HSEsol run on ordered InP0.6As0.4 (R3m) finished: computed smallest direct gap = 0.554 eV; vs measured: InP0.6As0.4 (alloy, F-43m): band gap = 0.93 eV (film, 4 K, photoluminescence)
MS2 run on GaB2N2P (P3m1), at the lattice parameters of AlB2N2P finished: computed smallest direct gap = 1.318 eV
PBE0@PBE run on α-gallium oxide (R-3c) finished: computed smallest direct gap = 4.915 eV; vs measured: smallest direct gap = 5.3 eV (α (corundum))
DFT (PBEsol) run on Mg3SeTe2 (Imm2), +1.5% biaxial strain in the (010) plane finished: computed smallest direct gap = 2.108 eV
HSE06@PBE run on ordered Cs0.5Na0.5PbBr3 (P4/mmm), at the lattice parameters of CsNaPb2I6 finished: computed smallest direct gap = 2.753 eV
DFT (PBE) run on ilmenite-type sodium niobate (R-3), +2% uniaxial deformation along [11-20] finished: computed smallest direct gap = 3.967 eV; vs measured: unstrained NaNbO3 (Pbcm): smallest direct gap = 4.45 eV (295 K, spectroscopic ellipsometry)
HSE03 run on c-boron arsenide finished: computed smallest direct gap = 3.927 eV; vs measured: smallest direct gap = 4.12 eV (zinc blende, 300 K, spectroscopic ellipsometry)
r2SCAN meta-GGA run on AgYOSe (R3m), under 12 GPa finished: computed smallest direct gap = 1.582 eV
WC run on AgAlO2 (P63/mmc), +4.5% biaxial strain in the (0001) plane finished: computed smallest direct gap = 2.561 eV
DFT (PBEsol) run on vacancy-ordered double perovskite cesium hexachloroplatinate (Fm-3m) finished: computed smallest direct gap = 1.958 eV; vs measured: optical gap = 2.16 eV (powder)
WC run on spinel cadmium gallate finished: computed smallest direct gap = 1.585 eV; vs measured: band gap = 3.5 eV (powder, diffuse reflectance)
HSE06@PBE run on Mo4SSe7 (P3m1), +2% biaxial strain in the (0001) plane finished: computed smallest direct gap = 1.123 eV
PBE0@PBE run on ordered Ga0.125Al0.875N (Cm) finished: computed smallest direct gap = 5.828 eV
HSE06@PBE run on BiKCl4, two-dimensional crystal finished: computed smallest direct gap = 3.877 eV
HSE06@PBE run on lutetium fluoride (P-3m1), -3.6% uniaxial deformation along [0001] finished: computed smallest direct gap = 10.05 eV
DFT (PBEsol) run on ordered Cd0.5Zn0.5Cl2, two-dimensional crystal, at the lattice parameters of MgZnCl4 finished: computed smallest direct gap = 4.195 eV